DFT results

GaSe co-doped with 10^17.3 cm⁻³ Cd and 10^20.7 cm⁻³ Te and grown at 900 °C with an anion share of 0.8 by HSE06 defect energies in mass-action equilibrium => log10 of the holes per cm³ 15.94, log10 of the compensating charge per cm³ 15.46
(111)-oriented NaLi2Au surface [Fm-3m, no. 225] by PET-MAD (on structures that it relaxed, not DFT) => barrier to splitting gaseous NH3 by a learned potential, which relaxed the structures 0.53 eV, barrier to splitting adsorbed NH3 by a learned potential, which relaxed the structures 1.08 eV
four-coordinate vacancy with Sn and Sc neighbors in HfO2 (Δμ(O) = −2 eV) by VASP (PBEsol, Makov-Payne) => depth of the first electron 1.76 eV, relaxation energy of the first electron 1.38 eV, correlation energy U -0.486 eV
(100)-oriented La4AlTe3 surface [Pm-3m, no. 221] by r2SCAN+rVV10 => surface energy 0.65 J/m2
Rb2Sn2O3 [R-3m, no. 166], substitutional nitrogen on the oxygen site by the study of a defect (r2SCAN, against HSE06's band edges, with one trapped carrier's self-interaction removed) => defect's formation energy in mid-gap, under the growth that favours it 1.98 eV, peak energy of the acceptor's emission 0.76 eV, defect's classical barrier to capture 0.43 eV
ScHfF7 [P42mc, no. 105] by r2SCAN => volume 14.1 Å³/atom
ScInF6 [R-3, no. 148] by r2SCAN+rVV10 => density-of-states mass of the electrons 0.69 mₑ, electron mass in the lightest direction 0.67 mₑ, electron mass in the heaviest direction 0.72 mₑ, electrons' distance to the next band at their edge 1.14 eV, density-of-states mass of the holes 22.38 mₑ, hole mass in the lightest direction 9.48 mₑ
PbAs2O6 [P63/mcm, no. 193] by DD-r2SCANH with spin-orbit coupling => calculated band gap 4.75 eV
NaLaPd2 [Fm-3m, no. 225] by r2SCAN => density 7.08 g/cm³, energy above competing phases 186 meV/atom, cohesive energy 3.76 eV/atom, states at Fermi level 0.35 per eV per atom
Ti2WAl2C4 [P-6m2, no. 187] by r2SCAN => calculated band gap 0.00 eV
Li2PdCl6 [P-1, no. 2] by HSE06+D3 => calculated band gap 2.60 eV
MgCuSi [P4/nmm] by r2SCAN => energy of formation -0.16 eV/atom
BN: monolayer hexagonal BN with 2 C and 1 Si added, and 1 B and 1 N removed, structure 28e945 by our DFT code (PBEsol) => energy from the start -0.94 eV
antifluorite Na2Po by HSE06 => calculated least direct gap 1.99 eV
half-Heusler HoAuPb by r2SCAN => volume 25.7 Å³/atom; vs observed: volume 25.27 Å³/atom (diffraction)
ordered Mg0.25Cd0.75Te [P-43m, no. 215] by HSE06 => calculated band gap 2.01 eV
layer of sphalerite-structure BN 20 micrometres thick containing 2 × 10¹⁵ dopants per cubic centimetre by Golden-rule ionisation rates on PBE orbitals with energies corrected to HSE06 => holes' ionisation threshold 7.93 eV
UPt3 [Pm-3m] by r2SCAN => calculated band gap 0.00 eV; vs observed: UPt3 (phase not stated): band gap 0 eV (a metal, no gap)
Th2GaAs [P4/mmm, no. 123] by r2SCAN => energy of formation -1.04 eV/atom
K2CuRhCl6 [R-3], temperature: 600, doping: 20 by scattering in proportion to the density of states in r2SCAN => Seebeck coefficient with 10²⁰ electrons per cm³ at 600 K, with scattering in proportion to the density of states -206 μV/K, Seebeck coefficient with 10²⁰ holes per cm³ at 600 K, with scattering in proportion to the density of states 325 μV/K
Sm3Co2In4 [P-6, no. 174] by r2SCAN => energy of formation -0.42 eV/atom
KNa3HgO3 [P4/nmm, no. 129], ion: Na, by: vacancy by the learned potential PET-MAD (on structures that it relaxed and DFT didn't) => migration barrier for Na by vacancies, by a learned potential 0.23 eV
(001)-oriented PtIrCl8 surface [C2/m, no. 12] by r2SCAN+rVV10 => surface energy 0.12 J/m2
LuRuGa3 [Pm-3m] by r2SCAN => net moment 0.00 μB/atom
Sn2TeO7 [C2221, no. 20] by HSE06 => calculated least direct gap 2.64 eV
Ta4Nb2Hg3C3 [P-3m1, no. 164] by r2SCAN => energy of formation -0.44 eV/atom
InP: the InP(110) surface with 2 O and 1 S added, structure e7112e by our DFT code (PBEsol) => energy from the start 0.71 eV
CaAl2Se4 [Cccm, no. 66], ion: Ca, by: vacancy by the learned potential PET-MAD (on structures that it relaxed and DFT didn't) => migration barrier for Ca by vacancies, by a learned potential 0.50 eV, migration barrier for Ca by vacancies in all three directions, by a learned potential 3.96 eV
Mg2Ti3CdC2 [P3m1, no. 156] by r2SCAN => net moment 0.00 μB/atom
Si: silicon with 3 Cu added and 1 Si removed, in charge state +1, structure 41f2bc by our DFT code (PBEsol) => energy from the start -0.31 eV
KIr2SiB [I4mm], (001) surface, another cut by r2SCAN => surface energy 0.63 J/m2
Cu2O, doped with 10^17 cm⁻³ K, grown at 450 °C with anion share 0.5 by VASP (PBEsol) => log10 of the holes per cm³ 19.35, acceptor level 0.145 eV